{"compound": "BaNi2P2", "space_group": "I4/mmm", "system": "(100) surface, 5.9 Å film", "method": "DFT (LDA)", "density of states within about 0.2 eV of the Fermi level [states/eV per atom]": 0.639}
{"compound": "GaAlO3", "system": "Sn incorporated on the Ga sublattice (SnGa) in a sheet, 1 in 7", "method": "DFT-PBEsol", "lattice constant a [Å]": 3.002, "height between the outermost atoms [Å]": 4.543, "mean distance from the doped site to its 4 nearest neighbours [Å]": 2.042, "change in area per atom [%]": 1.925}
{"compound": "rock-salt TiN", "space_group": "Fm-3m", "system": "(001) surface, 4.2 Å film", "method": "DFT-PBEsol", "density of states within about 0.2 eV of the Fermi level [states/eV per atom]": 0.552}
{"compound": "3R-niobium disulphide", "method": "LDA (VWN)", "density of states within about 0.2 eV of the Fermi level [states/eV per atom]": 0.940, "mean Fermi velocity [10⁵ m/s]": 2.295}
{"compound": "Bi2O2Se", "space_group": "I4/mmm", "method": "DFT-PBEsol", "volume [Å³/atom]": 18.2, "measured": "volume = 18.49 Å³/atom (diffraction)"}
{"compound": "Pt3Ni5Si8", "space_group": "Pm", "system": "Fe incorporated on the Ni sublattice (FeNi) (site 5 of 5), 1 in 10", "method": "DFT-PBE", "lattice constant a [Å]": 5.316, "lattice constant b [Å]": 3.459, "lattice constant c [Å]": 11.67, "mean distance from the doped site to its 10 nearest neighbours [Å]": 2.536, "change in volume per atom [%]": -0.380}
{"compound": "β-magnesium dichloride", "space_group": "P-3m1", "method": "DFT-r2SCAN", "remark": "doubtful: it includes the strain energy of another functional's geometry", "formation energy [eV/atom]": -2.15, "measured": "MgCl2 (R-3m): formation enthalpy = -641.7 kJ/mol (298 K, reviewed thermochemical data)"}
{"compound": "AlGa3P3As", "space_group": "Amm2", "method": "DFT-PBEsol", "static dielectric constant": 12.7}
{"compound": "ZrNb2CN2", "space_group": "C2/m", "method": "WC", "density of states within about 0.4 eV of the Fermi level [states/eV per atom]": 0.372}
{"compound": "NbPt2Al3(110)", "space_group": "Pmc2_1", "system": "7.4 Å film", "method": "DFT-r2SCAN", "remark": "doubtful: it includes the strain energy of another functional's geometry", "surface energy [J/m2]": 1.51}
{"compound": "Ge5Si7", "space_group": "P1", "method": "DFT-PBEsol", "lattice constant a [Å]": 3.920, "lattice constant b [Å]": 6.777, "lattice constant c [Å]": 10.35}
{"compound": "Ga2AlAsSb2", "space_group": "Cmc2_1", "method": "rev-vdW-DF2", "remark": "doubtful: it includes the strain energy of another functional's geometry", "formation energy [eV/atom]": -0.20}